HSE06@PBE predicts that monoclinic indium gallium aluminum oxide (InGaAl2O6) [Cm, No. 8] (+3% biaxial strain in the (100) plane) has a calculated smallest direct gap of 4.021 eV.
rSCAN predicts that rhombohedral potassium lutetium sulfide (KLuS2) [R-3m, No. 166] has a hole mass (harmonic mean over directions) of 0.526 m_e.
rev-vdW-DF2 predicts that trigonal SbBN2 [P-3m1, No. 164] (+1.5% uniaxial strain along [0001]) has a mean transverse strain of -0.015 %.
PET-MAD-S 1.6 (machine-learned potential) predicts that orthorhombic magnesium zinc oxide (MgZn2O3) [Cmc21, No. 36] has a volume of 11.8 Å³ per atom.
GGA-PBE predicts that elpasolite Cs2LiLaCl6 has a volume of 31.9 Å³ per atom.
PBE+D3(BJ) gives orthorhombic SbSBr [Pnma, No. 62] (+2.25% biaxial strain in the (001) plane, other dimensions held) (remark: without LO-TO splitting) a highest zone-center phonon of 316 cm⁻¹.
PBE+D3(BJ) predicts that TiW2MoS8 [P3m1] (+1.5% uniaxial strain along [11-20]) has a mean transverse strain of -0.288 %.
GGA-PBEsol gives spinel Sc2MnSe4 (-3% uniaxial strain along [001]) a volume of 23.4 Å³ per atom.
revPBE predicts that trigonal GaAl2P2As [P3m1, No. 156] (remark: doubtful: it includes the strain energy of another functional's geometry) has a formation energy of -0.50 eV per atom.
revTPSS predicts that antifluorite Mg2Sn [Fm-3m] (at 2 GPa) has a volume of 24.9 Å³ per atom. When Mg2Sn (Fm-3m) at ambient pressure is measured, the volume is 25.80 Å³/atom (diffraction).
r²SCAN predicts that fluorite-type CoSi2 [Fm-3m, No. 225] (remark: without LO-TO splitting) has a highest zone-center phonon of 351 cm⁻¹.
GGA-PBE predicts that Pt has a density of states within about 0.2 eV of the Fermi level of 1.888 states/eV per atom, a mean Fermi velocity of 4.041 10⁵ m/s, a shear modulus (Hill average) of 55.81 GPa, a Young's modulus (Hill average) of 155.8 GPa, an elastic constant C11 of 307.9 GPa and an elastic constant C12 of 220.2 GPa. Experimentally, it has a shear modulus of 64 GPa (approximate, sample dependent), a Young's modulus of 173 GPa (fcc), a C11 of 347 GPa (fcc) and a C12 of 251 GPa (fcc).
r²SCAN predicts that orthorhombic lead zirconium oxide (PbZrO3) [Amm2, No. 38] (-1.6% uniaxial strain along [100]) has a calculated smallest direct gap of 3.377 eV.
SevenNet-0 (machine-learned potential) predicts that monoclinic cobalt palladium nickel germanide (CoPdNi2Ge4) [Pm, No. 6] has a volume of 14.3 Å³ per atom.
PBE+D3(BJ) gives magnesium oxide (MgO) a volume of 9.3 Å³ per atom. Measurements on MgO (Fm-3m) find a volume of 9.34 Å³/atom (300 K, diffraction).
r²SCAN gives rock-salt PbSe a shear modulus (Hill average) of 29.70 GPa, a Young's modulus (Hill average) of 74.82 GPa, an elastic constant C11 of 129.3 GPa, an elastic constant C12 of 13.21 GPa, an elastic constant C44 of 18.30 GPa and a Poisson's ratio (Hill average) of 0.260. Experiment gives it a shear modulus of 25.3 GPa (rock salt, ultrasonic sound velocity), a Young's modulus of 66.9 GPa (clausthalite), a C11 of 123.7 GPa (rock salt, 298 K), a C12 of 19.7 GPa (rock salt, 77.4 K), a C44 of 15.9 GPa (rock salt, 298 K) and a Poisson's ratio of 0.29 (rock salt, ultrasonic sound velocity).
PBEsol+D3 gives rock-salt InAs [Fm-3m, No. 225] a density of states within about 0.2 eV of the Fermi level of 0.540 states/eV per atom and a mean Fermi velocity of 8.722 10⁵ m/s.
AM05 gives rhombohedral NaOH [R3m, No. 160] (+2.25% shear strain between [0001] and [11-20]) a calculated smallest direct gap of 3.395 eV.
PET-OMat-S (machine-learned potential) predicts that monoclinic chromium titanium hafnium nitride (CrTi2HfN4) [P2/m, No. 10] (+1.6% biaxial strain in the (001) plane, other dimensions held) has an energy relative to the unstrained cell of 8.690 meV/atom and a mean in-plane stress, positive in tension of 8.382 GPa.
PET-OMat-S+D3(BJ) (machine-learned potential) gives MoSeTe [P3m1] a volume of 21.9 Å³ per atom.
HSE06+D3(BJ) predicts that Mg5Zn3S4Se4 [Cm] has a calculated smallest direct gap of 3.038 eV.
MACE-MPA-0 (machine-learned potential) predicts that tetragonal potassium tantalum niobium oxide (K3TaNb2O9) [P4mm, No. 99] has a lowest optical phonon at the zone centre (negative if imaginary) of -129.6 cm⁻¹.
r²SCAN predicts that monoclinic InGa3As3Sb [Cm, No. 8] (+4.5% uniaxial strain along [001]) has a volume of 26.3 Å³ per atom.
DFT-LDA gives rhombohedral lithium copper chloride (LiCuCl2) [R-3m, No. 166] an electron effective mass of 0.37 electron masses.